DFT results

| formula | space group | case | method | remark | result | experimental value |
|---|---|---|---|---|---|---|
| tetragonal As2CuIrLa2O2 | P-4m2, tetragonal | (001) biaxial strain, ε = -1.5% | MACE-MPA-0 (machine-learned potential) | - | average volume per atom 17.9 Å^3/atom | - |
| Ba4ZnAg2Al | Pmm2 | Pmm2 order with 50% unlike pairs | r2SCAN | - | average DOS within approximately ±0.4 eV of the Fermi level 0.902 states/eV per atom | - |
| orthorhombic PbSeSnTe | Pmm2, orthorhombic | -0.5% strain applied along the [100] axis | HSE06 | - | average volume per atom 31.5 Å^3/atom | - |
| trigonal FeIO6Rb | P312, trigonal | - | HSE06 | doubtful: two programs disagree under PBEsol | E_form -0.91 eV per atom | - |
| tetragonal Ag2Gd2In | P4/mbm, tetragonal | - | PET-OMat-S (machine-learned potential) | - | second-order elastic constant C44 29.04 GPa; Poisson's ratio from the Hill-averaged bulk and shear moduli 0.346; longitudinal sound velocity v_l (polycrystalline) 3.145 km s⁻¹; transverse acoustic velocity v_T in polycrystalline form 1.526 km s⁻¹; Debye temperature (elastic) 174.0 K | - |
| trigonal AsB2P | P3m1, trigonal | - | PBEsol | - | average volume per atom 12.6 Å^3/atom | - |
| cubic CaO | Pm-3m, cubic | - | PBEsol | - | average electron effective mass 0.58 m₀ | CaO (phase not stated): electron mass 0.68 m_e (700 to 800 K, polaron, Hall mobility) |
| rhombohedral Al3CuRh4 | R-3m, rhombohedral | - | PBEsol | - | average DOS within approximately ±0.2 eV of the Fermi level 0.367 states/eV per atom | - |
| Hf3ZrFe4 | I4/mmm | I4/mmm order with 50% unlike pairs | SevenNet-0 (machine-learned potential) | - | E_form -0.34 eV per atom | - |
| triclinic Bi2C15O15W3 | P-1, triclinic | - | r²SCAN+rVV10+SOC | - | calculated E_g (direct) 1.870 eV | - |
| Ta2Co2AlAs | I-42d | - | PBEsol | - | calculated bandgap 0.84 eV | - |
| FeCoAl2 | I41/amd | - | PBEsol | - | calculated bandgap 0.00 eV | - |
| Al4B3P3As4 | R3m | - | SCAN | - | average electron effective mass 0.32 m₀ | - |
| rhombohedral As4CoRh3S4 | R3, rhombohedral | - | LDA | - | calculated E_g (direct) 1.257 eV | - |
| cubic In2Pu | Fd-3m, cubic | - | mBEEF | - | average DOS within approximately ±0.2 eV of the Fermi level 2.579 states/eV per atom; spin polarisation near the Fermi level 80.88 %; highest spin moment of any atom 5.751 μB | - |
| tetragonal AlH5Na2 | P4/mmm, tetragonal | - | PET-OMAD-S (machine-learned potential) | - | second-order elastic constant C44 2.66 GPa; Poisson's ratio from the Hill-averaged bulk and shear moduli 0.337 | - |
| K2CaH4 | I4/mmm | - | PBEsol | - | density 1.522 g/cm3; mean distance to the closest neighbouring atom 2.340 Å; a-axis lattice constant 4.366 Å; c lattice constant 14.00 Å; mean Ca-site bond distance (CN = 6) 2.212 Å | - |
| monoclinic Ag2CdGeS3Te | Pm, monoclinic | - | PET-OMAD-S (machine-learned potential) | - | E_form -0.26 eV per atom | - |
| trigonal AgF3Li2 | P-3m1, trigonal | at p = 1.5 GPa | PBEsol | - | average electron effective mass 1.06 m₀ | - |
| tetragonal Pb5S2SeTe2 | I4mm, tetragonal | - | PBEsol | - | average volume per atom 29.8 Å^3/atom | - |
| tetragonal GeO8Zr3 | I-42m, tetragonal | - | r2SCAN | - | average volume per atom 11.0 Å^3/atom | volume 10.91 Å³/atom (diffraction) |
| orthorhombic CdO3Zr | Pnma, orthorhombic | at p = 5 GPa | HSE06 | - | average volume per atom 12.3 Å^3/atom | - |
| Ag3BiSe4 | Fmm2 | - | r2SCAN | - | a-axis lattice constant 8.622 Å; lattice constant b 8.634 Å; c lattice constant 12.16 Å; density 6.226 g/cm3; mean distance to the closest neighbouring atom 2.625 Å | - |
| trigonal CoH6K2Ni | P-3m1, trigonal | - | N12-SX | - | calculated bandgap 0.00 eV | - |